Calculated properties

formula; space group; system; theory; remark; result; lab value
rhombohedral Ga2O3; No. 148; -; CHGNet 0.3.0 (machine-learned potential); -; "GH 62.04 GPa; polycrystalline Young's modulus (Hill) 161.6 GPa; single-crystal elastic constant C11 284.5 GPa; single-crystal elastic constant C12 137.1 GPa; single-crystal elastic constant C13 67.12 GPa; single-crystal elastic constant C33 176.4 GPa"; "Ga2O3 (C2/m): shear modulus 79.9 GPa (single crystal, resonant ultrasound spectroscopy); Ga2O3 (β, C2/m): Young's modulus 261 GPa (single crystal, thin suspended crystal, nanomechanical resonator)"
orthorhombic CNb2S; No. 44; -; SevenNet-0 (machine-learned potential); -; "GH 73.32 GPa; polycrystalline Young's modulus (Hill) 195.8 GPa; Poisson's ratio νH in the Hill approximation 0.335; vL (polycrystal) 6.626 km s⁻¹; speed of sound (shear waves, polycrystal) 3.301 km s⁻¹; Debye temperature (elastic) 455.5 K"; -
nevskite (BiSe); No. 164; -; DFT (LDA); -; "GH 25.93 GPa; polycrystalline Young's modulus (Hill) 65.84 GPa; single-crystal elastic constant C11 92.65 GPa; single-crystal elastic constant C12 31.64 GPa; single-crystal elastic constant C13 33.49 GPa; single-crystal elastic constant C33 57.09 GPa"; -
NiO; R-3m; -; DFT-PBEsol; -; "GH 77.29 GPa; polycrystalline Young's modulus (Hill) 207.9 GPa; single-crystal elastic constant C11 324.6 GPa; single-crystal elastic constant C12 165.7 GPa; single-crystal elastic constant C13 186.4 GPa; single-crystal elastic constant C33 288.6 GPa"; shear modulus 90.5 GPa (trigonal, single crystal, 296 K, Hill average from single-crystal constants, ultrasonic pulse), Young's modulus 231.9 GPa (single crystal, 298 K, Voigt-Reuss-Hill average of measured pseudocubic elastic constants)
TaMg; Pm-3m; -; EAM (force field); doubtful: the cell is unstable against strain in DFT; "GH 48.87 GPa; polycrystalline Young's modulus (Hill) 133.5 GPa; single-crystal elastic constant C11 184.0 GPa; single-crystal elastic constant C12 157.7 GPa; single-crystal elastic constant C44 107.9 GPa; Poisson's ratio νH in the Hill approximation 0.366"; -
fcc Al; -; -; PET-MAD-S 1.6 (machine-learned potential); -; "GH 31.25 GPa; polycrystalline Young's modulus (Hill) 83.36 GPa; single-crystal elastic constant C11 115.2 GPa; single-crystal elastic constant C12 67.52 GPa; single-crystal elastic constant C44 37.45 GPa; Poisson's ratio νH in the Hill approximation 0.334"; shear modulus 25 GPa (fcc, 298 K), Young's modulus 71 GPa (face-centered cubic), C11 106.75 GPa (single crystal, 298 K), C12 61.9 GPa (fcc, single crystal, extrapolated to 0 K), C44 28 GPa (fcc), Poisson's ratio 0.34
tetragonal Ba2InO6P; No. 123; -; PET-OMat-S (machine-learned potential); -; "GH 67.78 GPa; polycrystalline Young's modulus (Hill) 167.7 GPa; single-crystal elastic constant C11 200.9 GPa; single-crystal elastic constant C12 83.09 GPa; single-crystal elastic constant C13 60.49 GPa; single-crystal elastic constant C33 159.4 GPa"; -
Ag3Cu3Sn2; Amm2; -; PET-OMat-S (machine-learned potential); -; "GH 18.19 GPa; polycrystalline Young's modulus (Hill) 50.93 GPa; Poisson's ratio νH in the Hill approximation 0.400; vL (polycrystal) 3.461 km s⁻¹; speed of sound (shear waves, polycrystal) 1.415 km s⁻¹; Debye temperature (elastic) 184.8 K"; -
monoclinic N3Ti2Zr; No. 12; ordered C2/m structure; PET-OMat-S (machine-learned potential); -; "GH 135.0 GPa; polycrystalline Young's modulus (Hill) 342.6 GPa; highest zone-center phonon frequency of the computed cell 574.4 cm^-1; energy relative to the Immm ordering -2.452 meV/atom; Poisson's ratio νH in the Hill approximation 0.269; vL (polycrystal) 8.415 km s⁻¹"; -
SnBi2Se4; Cccm; -; GFN1-xTB (tight binding); -; "GH 36.44 GPa; polycrystalline Young's modulus (Hill) 94.86 GPa; highest zone-center phonon frequency of the computed cell 198.1 cm^-1; energy relative to the I-4m2 ordering 17.76 meV/atom; Poisson's ratio νH in the Hill approximation 0.302; vL (polycrystal) 4.021 km s⁻¹"; -
rocksalt InN; No. 225; -; PET-OMat-S (machine-learned potential); -; "GH 90.39 GPa; polycrystalline Young's modulus (Hill) 225.9 GPa; single-crystal elastic constant C11 232.4 GPa; single-crystal elastic constant C12 109.2 GPa; single-crystal elastic constant C44 116.9 GPa; Poisson's ratio νH in the Hill approximation 0.249"; -
orthorhombic Al2Ba3Pb2; No. 71; -; PET-MAD-S 1.6 (machine-learned potential); -; "GH 19.91 GPa; polycrystalline Young's modulus (Hill) 48.81 GPa; Poisson's ratio νH in the Hill approximation 0.226; vL (polycrystal) 3.152 km s⁻¹; speed of sound (shear waves, polycrystal) 1.877 km s⁻¹; Debye temperature (elastic) 185.7 K"; -
trigonal Al2Ga3InSb6; No. 156; -; SevenNet-0 (machine-learned potential); -; "GH 15.09 GPa; polycrystalline Young's modulus (Hill) 40.46 GPa; single-crystal elastic constant C11 62.90 GPa; single-crystal elastic constant C12 32.35 GPa; single-crystal elastic constant C13 30.91 GPa; single-crystal elastic constant C33 66.67 GPa"; -
Ru; Fm-3m; -; CHGNet 0.3.0 (machine-learned potential); -; "GH 43.85 GPa; polycrystalline Young's modulus (Hill) 125.1 GPa; single-crystal elastic constant C11 303.6 GPa; single-crystal elastic constant C12 273.8 GPa; single-crystal elastic constant C44 86.94 GPa; Poisson's ratio νH in the Hill approximation 0.426"; "Ru (P63/mmc): shear modulus 172.6 GPa; Ru (hcp, P63/mmc): Young's modulus 432 GPa, Poisson's ratio 0.25"
rhombohedral Pb3Se4Zn; No. 166; -; GFN1-xTB (tight binding); -; "GH 18.11 GPa; polycrystalline Young's modulus (Hill) 50.33 GPa; single-crystal elastic constant C11 95.99 GPa; single-crystal elastic constant C12 64.48 GPa; single-crystal elastic constant C13 64.10 GPa; single-crystal elastic constant C33 107.2 GPa"; -
orthorhombic Au2CdLiPd4; No. 47; -; PET-OMat-S (machine-learned potential); -; "GH 25.27 GPa; polycrystalline Young's modulus (Hill) 70.55 GPa"; -
sphalerite SeZn; -; -; DFT-PBEsol; -; "GH 29.24 GPa; polycrystalline Young's modulus (Hill) 76.08 GPa; single-crystal elastic constant C11 88.35 GPa; single-crystal elastic constant C12 51.49 GPa; single-crystal elastic constant C44 39.84 GPa"; shear modulus 29 GPa (polycrystal, 298 K), Young's modulus 71 GPa (298 K, Irtran 4), C11 85.9 GPa (295 K, ultrasonic pulse echo), C12 50.6 GPa (298 K), C44 39.2 GPa (zinc blende)
trigonal C3Ta2V; No. 164; -; MACE-MPA-0 (machine-learned potential); -; "GH 199.1 GPa; polycrystalline Young's modulus (Hill) 497.9 GPa; single-crystal elastic constant C11 592.7 GPa; single-crystal elastic constant C12 188.4 GPa; single-crystal elastic constant C13 220.8 GPa; single-crystal elastic constant C33 549.8 GPa"; -
tetragonal AgAuMg6; No. 123; -; PET-OMat-S (machine-learned potential); -; "GH 20.73 GPa; polycrystalline Young's modulus (Hill) 54.47 GPa; single-crystal elastic constant C11 66.37 GPa; single-crystal elastic constant C12 36.93 GPa; single-crystal elastic constant C13 43.83 GPa; single-crystal elastic constant C33 56.71 GPa"; -
trigonal AlAsPTl; No. 156; lattice parameters set to InAlPAs values; DFT-r2SCAN; -; "GH 33.52 GPa; polycrystalline Young's modulus (Hill) 87.47 GPa; single-crystal elastic constant C11 121.5 GPa; single-crystal elastic constant C12 54.37 GPa; single-crystal elastic constant C13 42.14 GPa"; -
trigonal Al3GaIn4N8; No. 156; -; PET-OMAD-S (machine-learned potential); -; "GH 69.80 GPa; polycrystalline Young's modulus (Hill) 182.4 GPa; single-crystal elastic constant C11 251.7 GPa; single-crystal elastic constant C12 112.2 GPa; single-crystal elastic constant C13 95.02 GPa; single-crystal elastic constant C33 309.8 GPa"; -
Laves phase Bi2K; -; -; PET-OMat-S (machine-learned potential); -; "GH 11.82 GPa; polycrystalline Young's modulus (Hill) 31.36 GPa; single-crystal elastic constant C11 42.27 GPa; single-crystal elastic constant C12 24.15 GPa; single-crystal elastic constant C44 14.12 GPa; Poisson's ratio νH in the Hill approximation 0.327"; -
orthorhombic O8TaV3; No. 65; -; SevenNet-l3i5 (machine-learned potential); -; "GH 72.85 GPa; polycrystalline Young's modulus (Hill) 195.6 GPa"; -
trigonal AgAu2Sn3; No. 164; -; MACE-MPA-0 (machine-learned potential); -; "GH 13.51 GPa; polycrystalline Young's modulus (Hill) 37.78 GPa; single-crystal elastic constant C11 76.81 GPa; single-crystal elastic constant C12 61.71 GPa; single-crystal elastic constant C13 44.02 GPa; single-crystal elastic constant C33 102.0 GPa"; -